DFT results

delafossite LuAgO2, +1.5% uniaxial strain along [11-20] | PBEsol (remark: without LO-TO splitting) | highest-frequency Γ mode without LO–TO splitting 618 1/cm
Hf2SSe3 (space group No. 156) | PET-MAD-S 1.6+D3(BJ) (machine-learned potential) (remark: without LO-TO splitting) | highest-frequency Γ mode without LO–TO splitting 301 1/cm
PbAlS2F (space group No. 123), +6.75% shear strain between [001] and [100] | LDA (remark: without LO-TO splitting) | highest-frequency Γ mode without LO–TO splitting 502 1/cm
C, freestanding sheet, +3.2% biaxial strain in its plane | LCBOP (force field) (remark: without LO-TO splitting) | highest-frequency Γ mode without LO–TO splitting 1293 1/cm
rock-salt ScP (space group Fm-3m) | PET-MAD-S 1.6 (machine-learned potential) (remark: without LO-TO splitting) | highest-frequency Γ mode without LO–TO splitting 291 1/cm
Ge2SbAlTe5 (space group No. 156) | LDA (remark: without LO-TO splitting) | highest-frequency Γ mode without LO–TO splitting 274 1/cm
Sc4AlN5 (space group No. 12) | PET-OMAD-S (machine-learned potential) (remark: without LO-TO splitting) | highest-frequency Γ mode without LO–TO splitting 663 1/cm
Li2Pt4BiAsO8 (space group No. 99) | SevenNet-0 (machine-learned potential) (remark: without LO-TO splitting) | highest-frequency Γ mode without LO–TO splitting 577 1/cm
rock-salt CdTe (space group No. 225) | rev-vdW-DF2 (remark: without LO-TO splitting) | highest-frequency Γ mode without LO–TO splitting 76 1/cm [lab value: CdTe (F-43m): highest zone-centre phonon = 141 cm⁻¹ (Raman scattering)]
TiMoC2 (space group No. 123) | MACE-MPA-0 (machine-learned potential) (remark: without LO-TO splitting) | highest-frequency Γ mode without LO–TO splitting 511 1/cm
tetragonal WO3 (space group No. 129), +1.5% uniaxial strain along [001] | PBEsol (remark: without LO-TO splitting) | highest-frequency Γ mode without LO–TO splitting 1038 1/cm
TiSiO4 (space group No. 216) | PBEsol (remark: without LO-TO splitting) | highest-frequency Γ mode without LO–TO splitting 1071 1/cm
ZnSiN2 (space group No. 160) | MACE-MPA-0 (machine-learned potential) (remark: without LO-TO splitting) | highest-frequency Γ mode without LO–TO splitting 967 1/cm
4H-SiC (space group P63mc), started as P63mc (form 1) | PBEsol (remark: without LO-TO splitting) | highest-frequency Γ mode without LO–TO splitting 906 1/cm [lab value: SiC (3-layer polytype, F-43m): highest zone-centre phonon = 795 cm⁻¹ (Raman)]
RbLiSO4 (space group No. 173) | PBE (remark: without LO-TO splitting) | highest-frequency Γ mode without LO–TO splitting 1118 1/cm
Sc6GaN7 (space group No. 166) | PET-OMAD-S+D3(BJ) (machine-learned potential) (remark: without LO-TO splitting) | highest-frequency Γ mode without LO–TO splitting 677 1/cm